Calculated properties

Calculations on copper monosulfide (CuS) [#38] with PBEsol yield a formation energy of -0.23 eV per atom. In experiments on CuS (covellite, P63/mmc), the formation enthalpy is -53.1 kJ/mol (298.15 K).
With r²SCAN+rVV10, we obtain for SeSiTe [#24] a formation energy of -0.28 eV per atom.
With r²SCAN+rVV10, we obtain for KP2PdTl [#63] a formation energy of -0.37 eV per atom.
With r²SCAN+rVV10, we obtain for Al3Br12La [#152] a formation energy of -1.50 eV per atom.
Calculations on Be5Zn [#216] with r2SCAN yield a formation energy of 0.06 eV per atom.
Calculations on AgCsSe [#194] with HSE06+D3 yield a formation energy of -0.81 eV per atom.
With r2SCAN, we obtain for LiPSe3 [#12] a formation energy of -0.51 eV per atom.
With r²SCAN+rVV10, we obtain for ThZnGa [Immm] a formation energy of -0.54 eV per atom.
With r2SCAN, we obtain for Na2LiAlF6 [R-3] a formation energy of -3.43 eV per atom.
With r2SCAN, we obtain for KCN2H [Cm] a formation energy of -0.36 eV per atom.
Calculations on AuBa2InO5 [#123] with r²SCAN+rVV10 yield a formation energy of -2.05 eV per atom.
With r²SCAN+rVV10, we obtain for Cu2ZnI2Cl4 [P2] a formation energy of -0.62 eV per atom.
With r²SCAN+rVV10, we obtain for lead fluoroberyllate (PbBeF4) [#82] a formation energy of -3.04 eV per atom.
With HSE06, we obtain for PtO [P42/mmc] a formation energy of -0.36 eV per atom. Measurements on it find a formation enthalpy of -71.6 kJ/mol, or -0.371 eV/atom (298 K).
With r2SCAN, we obtain for Hf2CoCuSn2 [I-42d] a formation energy of -0.45 eV per atom.
Calculations on vanadium(V) oxide (V2O5) [#1] (no spin) with r2SCAN yield a formation energy of -2.42 eV per atom. Measurements on V2O5 (Pmmn) find a formation enthalpy of -2.31 eV/atom (298 K).
Calculations on rhodium(III) iodide (RhI3) [#12] with r²SCAN+rVV10 yield a formation energy of -0.36 eV per atom. Experiment gives it a formation enthalpy of -40 kcal/mol, or -0.434 eV/atom (298 K).
With r2SCAN, we obtain for AgLi7Sr [#123] a formation energy of -0.04 eV per atom.
With r2SCAN, we obtain for Cl4Li2Mg [#65] a formation energy of -2.11 eV per atom.
With r2SCAN, we obtain for FeLa2N3 [#71] a formation energy of -1.19 eV per atom.
Calculations on Cs3H3S2 [#12] with r²SCAN+rVV10 yield a formation energy of -0.78 eV per atom.
Calculations on RbBiO2 [C2/c] with HSE06 yield a formation energy of -1.29 eV per atom.
With r2SCAN, we obtain for beta-sodium disulfide a formation energy of -1.01 eV per atom. When it is measured, the formation enthalpy is -398 kJ/mol (powder, 298.15 K, experimental value quoted from the National Bureau of Standards tables).
Calculations on AgSr [#221] with PBE yield a formation energy of -0.27 eV per atom.
With r2SCAN, we obtain for rhabdophane-type lanthanum phosphate a formation energy of -3.26 eV per atom. As measured, LaPO4 (monoclinic, P21/c) has a formation enthalpy of -1912.5 kJ/mol (298 K).
With r²SCAN+rVV10, we obtain for AgS8Ti4 [#10] a formation energy of -1.40 eV per atom.
Calculations on H4IrMg2 [#12] with r2SCAN yield a formation energy of -0.43 eV per atom.
Calculations on FInO3Sn [#38] with r²SCAN+rVV10 yield a formation energy of -2.08 eV per atom.
Calculations on O2S3Sb2Sr2 [#12] with r²SCAN+rVV10 yield a formation energy of -1.74 eV per atom.
With r2SCAN, we obtain for LiPt2Zn [#123] a formation energy of -0.60 eV per atom.
Calculations on BaSi3 [#11] with r²SCAN+rVV10 yield a formation energy of -0.26 eV per atom.
Calculations on Mg7CdTa4O18 [P3] with r²SCAN+rVV10 yield a formation energy of -3.02 eV per atom.